DFT results

Calculations on NbO$_{4}$W [Cmmm] (biaxially strained by -2.4% in the (001) plane) with DFT (PBE) yield a cell parameter a of 6.868 Å, a cell parameter along the b axis of 6.931 Å, a unit-cell parameter c of 2.865 Å, a density of 8.299 g/cm3, a mean NN distance of 1.979 Å and a min. W–1NN distance of 1.947 Å. With DFT (PBE), we obtain for O$_{2}$PbSTi [Amm2] (P = 4 GPa) a cell parameter a of 4.854 Å, a cell parameter along the b axis of 5.642 Å, a unit-cell parameter c of 5.693 Å, a density of 6.798 g/cm3, a mean NN distance of 2.119 Å and a min. Ti–1NN distance of 1.793 Å. Calculations on alpha-quartz GeO$_{2}$ [P3$_{1}$21] (uniaxially strained by +0.75% along [11$\bar{2}$0]) with DFT (PBE) yield a cell parameter a of 5.093 Å, a unit-cell parameter c of 5.760 Å, a density of 4.010 g/cm3, a mean NN distance of 1.767 Å, a min. O–1NN distance of 1.767 Å and a longest center-to-vertex distance in the O coordination polyhedron of 1.772 Å. In experiments on unstrained GeO2 (hexagonal, P3121), the density is 4.23 g/cm³ (298 K). In experiments on unstrained GeO2 (trigonal, P3121), a = 4.985, c = 5.648 Å. Calculations on NbSi$_{6}$Ta$_{2}$ [C222] (biaxially strained by -0.8% in the (100) plane) with DFT (PBE) yield a cell parameter a of 4.826 Å, a cell parameter along the b axis of 8.269 Å, a unit-cell parameter c of 6.554 Å, a density of 7.916 g/cm3, a mean NN distance of 2.568 Å and a min. Si–1NN distance of 2.551 Å. Calculations on TiMoN2 [P-6m2] with DFT (PBEsol) yield a cell parameter a of 2.840 Å, a unit-cell parameter c of 5.525 Å, a density of 7.394 g/cm3 and a mean NN distance of 2.136 Å. With r2SCAN+D3(BJ), we obtain for MoNbS$_{8}$W$_{2}$ [P3m1] (biaxially strained by -1.5% in the (0001) plane) a cell parameter a of 3.160 Å, a unit-cell parameter c of 24.69 Å, a density of 6.323 g/cm3, a mean NN distance of 2.409 Å, a min. W–1NN distance of 2.402 Å and a longest center-to-vertex distance in the W coordination polyhedron of 2.403 Å. With PBE+U, we obtain for KLi2MnO3 [Cmcm] a cell parameter a of 8.511 Å, a cell parameter along the b axis of 6.773 Å and a unit-cell parameter c of 6.216 Å. With PBE+D3(BJ), we obtain for MoS$_{4}$Ta [P$\bar{6}$m2] a cell parameter a of 3.227 Å, a unit-cell parameter c of 12.00 Å, a density of 6.218 g/cm3, a mean NN distance of 2.433 Å, a min. Ta–1NN distance of 2.450 Å and a longest center-to-vertex distance in the Ta coordination polyhedron of 2.450 Å. With DFT (PBE), we obtain for C$_{2}$MoTa [P4/mmm] (uniaxially strained by +2% along [110]) a cell parameter a of 3.153 Å, a unit-cell parameter c of 4.412 Å, a density of 11.39 g/cm3, a mean NN distance of 2.203 Å, a min. Ta–1NN distance of 2.203 Å and a longest center-to-vertex distance in the Ta coordination polyhedron of 2.256 Å. With DFT (PBE), we obtain for NiAu2O4 [I41/a] (-1% biaxial strain in the (001) plane) a cell parameter a of 5.495 Å, a unit-cell parameter c of 11.25 Å, a density of 10.11 g/cm3, a mean NN distance of 1.925 Å, a min. O–1NN distance of 1.870 Å and a longest center-to-vertex distance in the O coordination polyhedron of 2.075 Å. Calculations on ZrMo2O8 [C2/c] (-3% biaxial strain in the (010) plane) with DFT (PBE) yield a cell parameter a of 11.09 Å, a cell parameter along the b axis of 8.516 Å, a unit-cell parameter c of 7.330 Å, a density of 4.670 g/cm3, a mean NN distance of 1.831 Å and a min. O–1NN distance of 1.676 Å. In experiments on ZrMo2O8 (C2/c), a = 11.424, b = 7.93, c = 7.461 Å (single crystal, 293 K, single-crystal X-ray diffraction, on the paper's own axes). In experiments on unstrained ZrMo2O8 (monoclinic, C2/c), the density is 4.771 g/cm³ (powder, X-ray density, X-ray diffraction). Calculations on WReS₂Se₂ [P3m1, No. 156] with PBE+D3(BJ) yield a cell parameter a of 3.188 Å, a unit-cell parameter c of 12.50 Å, a density of 8.940 g/cm3 and a mean NN distance of 2.442 Å. With DFT (PBEsol), we obtain for ZrO2 [P42/nmc] (-1.6% biaxial strain in the (001) plane) a cell parameter a of 3.529 Å, a unit-cell parameter c of 5.215 Å, a density of 6.299 g/cm3, a mean NN distance of 2.061 Å, a min. O–1NN distance of 2.061 Å and a longest center-to-vertex distance in the O coordination polyhedron of 2.061 Å. Experimentally, unstrained ZrO2 (tetragonal, P42/nmc) has a = 5.11 Å (face-centred fluorite-type cell) and a density of 6.1 g/cm³. With DFT (PBE), we obtain for CHf$_{2}$N [Pmmn] (biaxially strained by -2.4% in the (100) plane) a cell parameter a of 3.304 Å, a cell parameter along the b axis of 4.484 Å, a unit-cell parameter c of 6.372 Å, a density of 13.48 g/cm3, a mean NN distance of 2.243 Å and a min. N–1NN distance of 2.243 Å. With PBE+D3(BJ), we obtain for S$_{2}$W [P6$_{3}$/mmc] (biaxially strained by -1% in the (0001) plane) a cell parameter a of 3.123 Å, a unit-cell parameter c of 12.18 Å, a density of 8.006 g/cm3, a mean NN distance of 2.401 Å, a min. S–1NN distance of 2.401 Å and a longest center-to-vertex distance in the S coordination polyhedron of 2.401 Å. Measurements on unstrained S2W (C7, P63/mmc) find a density of 7.5 g/cm³. Measurements on unstrained S2W (P63/mmc) find a = 3.159 Å (synchrotron powder XRD). Calculations on delta-AuSn (biaxially strained by -3% in the (11$\bar{2}$0) plane) with DFT (PBEsol) yield a cell parameter a of 4.280 Å, a unit-cell parameter c of 5.368 Å, a density of 11.93 g/cm3, a mean NN distance of 2.761 Å, a min. Sn–1NN distance of 2.838 Å and a longest center-to-vertex distance in the Sn coordination polyhedron of 2.856 Å. In the lab, unstrained AuSn (δ, NiAs type, P63/mmc) shows a density of 11.74 g/cm³. In the lab, unstrained AuSn (δ, P63/mmc) shows a = 4.323, c = 5.517 Å. Calculations on GeO$_{8}$Si$_{2}$Zr [P3] (P = 8 GPa) with r2SCAN meta-GGA yield a cell parameter a of 4.854 Å, a unit-cell parameter c of 9.202 Å, a density of 3.078 g/cm3 and a mean NN distance of 1.636 Å. With DFT (PBE), we obtain for a two-dimensional structure of B$_{2}$NP (uniaxial ε = -1.6% along the shortest lattice translation) a cell parameter a of 2.788 Å, a cell parameter along the b axis of 5.074 Å, a mean NN distance of 1.557 Å, a geometric thickness (center to center of the outermost atoms) of 0.000 Å, a min. N–1NN distance of 1.458 Å and a longest center-to-vertex distance in the N coordination polyhedron of 1.537 Å. Calculations on S$_{4}$Se$_{4}$Sn$_{3}$Ti [P3m1] with PBE+D3(BJ) yield a cell parameter a of 3.680 Å, a unit-cell parameter c of 23.61 Å, a density of 5.087 g/cm3, a mean NN distance of 2.599 Å, a min. Sn–1NN distance of 2.582 Å and a longest center-to-vertex distance in the Sn coordination polyhedron of 2.687 Å. Calculations on ordered Zr$_{0.5}$Ti$_{0.5}$C [P4/mmm] with DFT (PBE) yield a cell parameter a of 3.219 Å, a unit-cell parameter c of 4.532 Å, a density of 5.768 g/cm3 and a mean NN distance of 2.266 Å. With r2SCAN meta-GGA, we obtain for ordered In$_{0.5}$Al$_{0.5}$Sb [P3m1] (uniaxially strained by -0.75% along [11$\bar{2}$0]) a cell parameter a of 4.487 Å, a unit-cell parameter c of 7.410 Å, a density of 4.978 g/cm3, a mean NN distance of 2.716 Å, a min. Sb–1NN distance of 2.680 Å and a longest center-to-vertex distance in the Sb coordination polyhedron of 2.838 Å. Calculations on Eu$_{2}$Ga$_{10}$Os$_{2}$Pt [P4/mbm] with PBE+U yield a cell parameter a of 8.955 Å and a unit-cell parameter c of 6.737 Å. Calculations on ordered Sc$_{0.6}$Al$_{0.4}$N [R$\bar{3}$m] with DFT (PBEsol) yield a cell parameter a of 3.058 Å, a unit-cell parameter c of 37.11 Å, a density of 4.291 g/cm3, a mean NN distance of 2.136 Å, a min. Sc–1NN distance of 2.196 Å and a longest center-to-vertex distance in the Sc coordination polyhedron of 2.199 Å. With DFT (PBE), we obtain for Cu$_{2}$NiZn [P4/mmm] (uniaxially strained by +1.5% along [001]) a cell parameter a of 3.582 Å, a unit-cell parameter c of 3.762 Å, a density of 8.639 g/cm3, a mean NN distance of 2.533 Å, a min. Ni–1NN distance of 2.533 Å and a longest center-to-vertex distance in the Ni coordination polyhedron of 2.597 Å. Experimentally, unstrained Cu2NiZn (P4/mmm) has a = 3.635, c = 3.635 Å.